Simulation summary

Formula; Space group; experiment; Theory; Formation enthalpy [eV per atom]
sodium copper oxide NaCuO; #139; -; DFT-r2SCAN; -1.10
La2PbSb3Se2; #12; -; r2SCAN+rVV10; -1.20
zinc sulphate; #19; ZnSO4 (Pnma): formation enthalpy = -983 kJ/mol, or -1.698 eV/atom (powder, standard thermochemical table); DFT-HSE06; -1.51
Na2AlThHO4; #140; -; DFT-PBEsol; -2.32
Ba2Sr2Ga2TiTeO12; R-3m; -; DFT-r2SCAN; -2.62
Zr10InGa3C6Sb; #156; -; DFT-PBEsol; -0.80
rubidium bismuth fluoride RbBiF4; #166; -; r2SCAN+U; -2.76
lithium orthoniobate; #13; -; DFT-r2SCAN; -2.62